PBE run on rhombohedral TiBaO3, under uniaxial strain of -1.5% in the [0001] direction, other dimensions fixed (remark: without LO-TO splitting) finished: highest optical phonon frequency at Γ = 524 cm^-1 [expt.: unstrained TiBaO3 (R3m): highest zone-centre phonon 522 cm⁻¹ (single crystal, Raman scattering)]
PET-MAD-S 1.6+D3(BJ) (machine-learned potential) run on BiSbSeTe2 [R3m] (remark: without LO-TO splitting) finished: highest optical phonon frequency at Γ = 175 cm^-1
PET-OMAD-S (machine-learned potential) run on Al2Mo [I4_1/amd] (remark: without LO-TO splitting) finished: highest optical phonon frequency at Γ = 387 cm^-1
PBEsol run on Al2InB2N5 [R3m] (remark: without LO-TO splitting) finished: highest optical phonon frequency at Γ = 1173 cm^-1
MACE-MPA-0 (machine-learned potential) run on beta-MgPd3 [Pm-3m] (remark: without LO-TO splitting) finished: highest optical phonon frequency at Γ = 229 cm^-1
PBEsol run on C15 Al2Sc, P = 10 GPa (remark: without LO-TO splitting) finished: highest optical phonon frequency at Γ = 544 cm^-1
PET-OMat-S (machine-learned potential) run on Fe7O8 [R-3m] (remark: doubtful; without LO-TO splitting) finished: highest optical phonon frequency at Γ = 546 cm^-1
AM05 run on Cu3SbS4 [I-43m] (remark: without LO-TO splitting) finished: highest optical phonon frequency at Γ = 363 cm^-1 [expt.: Cu3SbS4 (I-42m): highest zone-centre phonon 344 cm⁻¹ (film, Raman)]
PET-OMat-S (machine-learned potential) run on NiLi3C4 [Immm] (remark: without LO-TO splitting) finished: highest optical phonon frequency at Γ = 1807 cm^-1
SevenNet-l3i5 (machine-learned potential) run on rock-salt ScN [Fm-3m], +1% biaxial strain in the (001) plane (remark: without LO-TO splitting) finished: highest optical phonon frequency at Γ = 316 cm^-1 [expt.: ScN (Fm-3m): highest zone-centre phonon 340.7 cm⁻¹ (film, spectroscopic ellipsometry)]
PBEsol run on BiTl2SbTe4 [C2/m] (remark: without LO-TO splitting) finished: highest optical phonon frequency at Γ = 129 cm^-1
PET-OMat-S (machine-learned potential) run on InTe [Fm-3m], -1.2% biaxial strain in the (001) plane (remark: without LO-TO splitting) finished: highest optical phonon frequency at Γ = 81 cm^-1